{"compound": "monoclinic In2Ga2AlAs3P2", "space_group": "Cm, monoclinic", "method": "PBEsol+D3(BJ)", "remark": "doubtful: it includes the strain energy of another functional's geometry", "energy of mixing from In2Ga2AlP5 and In2Ga2AlAs5 in the Cm structure [meV/atom]": 5.920}
{"compound": "orthorhombic GaSc2Al3N6", "space_group": "Amm2, orthorhombic", "system": "C substituting for N (site 3 of 6), 16.7% C", "method": "PBEsol", "theoretical widest gap near the Fermi level [eV]": 1.273, "theoretical gap between filled and empty levels [eV]": 0.000}
{"compound": "orthorhombic Ag2CuSn", "space_group": "Pmn2_1, orthorhombic", "system": "(100) slab, 9.5 Å film", "method": "r2SCAN", "theoretical band gap [eV]": 0.0}
{"compound": "cubic Ba2TiZrO6", "space_group": "Fm-3m, cubic", "system": "Sb substituting for Zr, 1 in 4", "method": "PBEsol", "lattice constant a [Å]": 8.162, "mean distance from the doped site to its 6 nearest neighbours [Å]": 2.067, "change in volume per atom [%]": -0.168}
{"compound": "monoclinic WMoS2Se2", "space_group": "Cm, monoclinic", "system": "two-dimensional crystal, 1 layer", "method": "r²SCAN+rVV10", "electron affinity [eV]": 4.1}
{"compound": "Si2P2O", "space_group": "Cmc21", "method": "PBE", "mean electronic relative permittivity": 7.379}
{"compound": "rhombohedral Li2PNbS6", "space_group": "R3, rhombohedral", "method": "PBE", "energy of formation [eV/atom]": -0.7}
{"compound": "C11b FeAl2", "system": "(101) slab, 14.0 Å film", "method": "PBE", "remark": "doubtful", "work function [eV]": 4.1}
{"compound": "MnP", "system": "thin film exposing the (100) face, about 8 Å thick, with B for the outermost P", "method": "LDA", "density of states within about 0.2 eV of the Fermi level [states/eV per atom]": 0.761, "spin polarisation near the Fermi level [%]": -31.84, "largest spin moment on one atom [μB]": 2.088}
{"compound": "HfO2", "system": "(100) film, about 10 Å thick", "method": "PBE", "theoretical band gap [eV]": 4.2}
{"compound": "CuTlSe2", "space_group": "I-42d", "system": "(110) surface, 8.3 Å film", "method": "SCAN", "theoretical band gap [eV]": 0.3}
{"compound": "trigonal GaAlB2N4", "space_group": "P3m1, trigonal", "system": "Zn substituting for Ga, 1 in 4", "method": "MACE-MPA-0 (machine-learned potential)", "substitution energy [eV]": 0.8}
{"compound": "alpha-LiBO2", "system": "(010) slab, 8.7 Å film", "method": "r2SCAN", "surface energy [J/m2]": 0.7}
{"compound": "rhombohedral In4AlAs5", "space_group": "R3m, rhombohedral", "system": "(11-20) slab, 6.5 Å film", "method": "PBE", "surface energy [J/m2]": 0.5}
{"compound": "BaReO3", "space_group": "Pm-3m", "system": "Bi substituting for Re, 14.3% Bi", "method": "WC", "density of states within about 0.4 eV of the Fermi level [states/eV per atom]": 0.458}
{"compound": "rhombohedral CoNiSi4", "space_group": "R-3m, rhombohedral", "method": "PBEsol", "lattice constant a [Å]": 3.770, "lattice constant c [Å]": 18.48, "density [g/cm³]": 5.037, "mean distance to the nearest neighbour [Å]": 2.289, "shortest distance between two atoms [Å]": 2.274}
{"compound": "rhombohedral In2SiS", "space_group": "R3m, rhombohedral", "method": "LDA", "lattice constant a [Å]": 4.256, "lattice constant c [Å]": 20.09, "density [g/cm³]": 4.582, "mean distance to the nearest neighbour [Å]": 2.548, "shortest distance between two atoms [Å]": 2.510}
{"compound": "monoclinic Pb2WO5", "space_group": "C2/m, monoclinic", "method": "r2SCAN", "energy of formation [eV/atom]": -1.9}
{"compound": "monoclinic KLiTa2O6", "space_group": "C2, monoclinic", "system": "neutral Ta monovacancy (site 2 of 2), 30-atom cell", "method": "PBEsol", "remark": "doubtful", "net spin moment of the cell [μB]": 0.001, "largest spin moment on one atom [μB]": 0.000}
{"compound": "trigonal AgCu", "space_group": "P3m1, trigonal", "method": "r2SCAN", "density of states within about 0.2 eV of the Fermi level [states/eV per atom]": 0.270, "mean Fermi velocity [10⁵ m/s]": 11.92}
{"compound": "cubic Cs2NaScI6", "space_group": "Fm-3m, cubic", "system": "(110) slab, 16.8 Å film", "method": "PBEsol", "ionization energy [eV]": 5.8}
{"compound": "NaCl-type SnSe", "system": "(001) slab, 8.9 Å film", "measured": "SnSe (orthorhombic (GeS-type, Pnma)): electron affinity 4.03 eV ((100) face, photoemission plus optical absorption)", "method": "PBE", "electron affinity [eV]": 4.0}
{"compound": "rhombohedral AlF3", "system": "Ga substituting for Al, 1 in 8", "method": "MACE-MPA-0 (machine-learned potential)", "substitution energy [eV]": 3.8}
{"compound": "rhombohedral SnSi3", "space_group": "R3m, rhombohedral", "system": "neutral Si monovacancy (next to 3 Si and 1 Sn), 28-atom cell, Sn-rich", "method": "PET-OMat-S (machine-learned potential)", "defect formation energy [eV]": 1.7}